First-principles data

- MoNb2O6 in P42/mnm, #136, -2.25% uniaxial strain along [001]: r²SCAN volume 11.4 Å³/atom
- bcc In, +2% uniaxial strain along [111]: BLYP volume 31.4 Å³/atom; vs measured: unstrained In (I4/mmm): volume = 26.14 Å³/atom (diffraction)
- Ca2CuFeO4 in P4/mmm, +3.6% biaxial strain in the (001) plane: PBE+rVV10L volume 12.8 Å³/atom
- Al3As4B in Amm2, #38, +3% biaxial strain in the (100) plane, other dimensions held: PET-OMat-S+D3(BJ) (machine-learned potential) energy relative to the unstrained cell 22.42 meV/atom, mean in-plane stress, positive in tension 5.464 GPa
- CsNaO12Os4 in I-4m2, #119: PBEsol volume 14.3 Å³/atom
- Br3Cl3CsKPt in R3m, #160, on the lattice of CsRbPtCl3Br3: PET-MAD-S 1.6 (machine-learned potential) bulk modulus 11 GPa
- NTa in P-62m, #189, -3% biaxial strain in the (0001) plane: PBEsol (remark: doubtful) density of states within about 0.2 eV of the Fermi level 0.096 states/eV per atom
- Ag4Li2S3 in P-3m1, #164: PBE+D3(BJ) density 5.800 g/cm³, mean distance to the nearest neighbour 2.537 Å, lattice constant a 3.994 Å, lattice constant c 11.22 Å, mean distance from the S site to its 6 nearest neighbours 2.539 Å
- Ge3Ni3PtSi in Pm, #6, -2.4% biaxial strain in the (001) plane: PBEsol lattice constant a 5.213 Å, lattice constant b 3.405 Å, lattice constant c 6.018 Å, density 9.593 g/cm³, mean distance to the nearest neighbour 2.335 Å, shortest distance from Pt to its first shell of neighbours 2.339 Å
- Cs2FI in P4/mbm: HSE06@PBE theoretical band gap 4.16 eV
- ZrNbCN in P4mm, +1.5% uniaxial strain along [001]: PBE volume 11.9 Å³/atom
- Ge2Ru in Fm-3m, #225, on the lattice of RuCu2: PBE density of states within about 0.2 eV of the Fermi level 0.722 states/eV per atom
- Mo2ReS8V in Pmm2, #25, -2.4% biaxial strain in the (010) plane: r2SCAN+D3(BJ) volume 16.6 Å³/atom
- KAg2PS4 in I-42m, +3% biaxial strain in the (100) plane: PBEsol lowest optical phonon at the zone centre (negative if imaginary) 10.15 cm⁻¹, mean electronic relative permittivity 6.164, long-wavelength refractive index (mean over directions) 2.483
- Sr2HfMnO6 in P4/mmm: WC (remark: not the ground state) net moment 0.30 μB/atom
- AsB2Ga2N3 in Pmm2, #25, at 2 GPa: GW (G0W0@PBE) theoretical smallest direct gap 2.314 eV